Computed values

Formula, Symmetry, Case, Theory, Remark, Result, experiment
MoNi20Zn2B6, "Fm-3m, cubic", -, DFT-r2SCAN, -, incompressibility 239 GPa, -
Ni3CoTe8, "P-3m1, trigonal", -, r2SCAN+rVV10, -, theoretical density 7.71 g/cm^3; E_compound − E_competing phases 9 meV atom⁻¹; energy of cohesion 3.54 eV per atom; density of states at the Fermi energy 0.55 per eV per atom, -
TiCoZn2, "I4/mmm, tetragonal", -, DFT-r2SCAN, -, volume per atom 13.3 Å³/atom, -
La4Gd12Al16O47, "Pm, monoclinic", -, DFT-r2SCAN, -, net magnetization 0.00 μB/atom, -
rhodium ditelluride, "C2/m, monoclinic", -, r2SCAN+rVV10, -, volume per atom 23.7 Å³/atom, RhTe2 (Pa-3): volume 22.27 Å³/atom (diffraction)
Cd4AlCrO(BF4)4F11, "P1, triclinic", -, DFT-HSE06, -, calculated bandgap 2.52 eV, -
Ba4Nb14O23, Cmmm, -, DFT-r2SCAN, -, net magnetization 0.00 μB/atom, -
TaNiB2, Cmcm, -, DFT-r2SCAN, -, theoretical density 11.51 g/cm^3; E_compound − E_competing phases 36 meV atom⁻¹; energy of cohesion 6.89 eV per atom; density of states at the Fermi energy 0.27 per eV per atom, TaNiB2 (phase not stated): density 10.1 g/cm³
CuZn7Ge8N16, "P1, triclinic", -, DFT-r2SCAN, -, volume per atom 11.3 Å³/atom, -
iron(III) sulfate fluoride, "P4/n, tetragonal", "ion: H, by: interstitial, directions: 3", a learned potential (on structures that it relaxed and DFT didn't), -, ML-potential 3D percolation barrier for interstitial H migration 0.64 eV, -
ZnBe3Se4, I-42m, Li on Zn's site, "the study of a defect (r2SCAN+rVV10, against HSE06's band edges, with one trapped carrier's self-interaction removed)", -, "E_form (mid-gap Fermi level, growth conditions favoring the defect) -0.31 eV", -
chromic arsenate, "Cmcm, orthorhombic", -, DFT-r2SCAN, -, modulus of rigidity (G) 69 GPa; elastic modulus 173 GPa, -
LiMg7Hg7TcSe8S8, "Pm, monoclinic", -, r2SCAN+rVV10, -, incompressibility 51 GPa, -
Sr2Sc3Ge4, Pnma, (011) surface, DFT-r2SCAN, -, γ_surf 0.98 J/m2, -
WOsSi, "F-43m, cubic", (210) facet, DFT-r2SCAN, -, γ_surf 2.87 J/m2, -
RbGa3O5, "P2_12_12_1, orthorhombic", -, DFT-r2SCAN, -, volume per atom 14.9 Å³/atom, -
Mg2Zr5O12, P-1, (4-10) surface, DFT-r2SCAN, -, γ_surf 1.10 J/m2, -
BaY6ThON7, "P4/mmm, tetragonal", -, r2SCAN+rVV10, -, net magnetization 0.00 μB/atom, -
indium(I) tetrafluoroborate, "Pnma, orthorhombic", -, r2SCAN+rVV10, -, theoretical density 3.78 g/cm^3; E_compound − E_competing phases -97 meV atom⁻¹; energy of cohesion 4.82 eV per atom, -
TlHf9TaO21, P-1, -, DFT-r2SCAN, -, theoretical density 9.95 g/cm^3; E_compound − E_competing phases 37 meV atom⁻¹; energy of cohesion 7.53 eV per atom, -
K3BiO, P1, (012) surface, DFT-r2SCAN, may be polar, γ_surf 0.21 J/m2, -
Mg3FeO4, "I4/mmm, tetragonal", -, r2SCAN+U, -, largest atom-resolved magnetic moment 3.43 μ_B; μ_0M_s 0.00 T; energy gain of the FM state over the most stable alternative spin configuration -55 meV per magnetic atom, -
YTiSi, "P4/nmm, tetragonal", -, DFT-r2SCAN, -, modulus of rigidity (G) 61 GPa; elastic modulus 150 GPa, -
HfNbO4, "I4_1md, tetragonal", -, DFT-r2SCAN, -, "calculated smallest direct band-gap energy E_g,dir 0.41 eV", -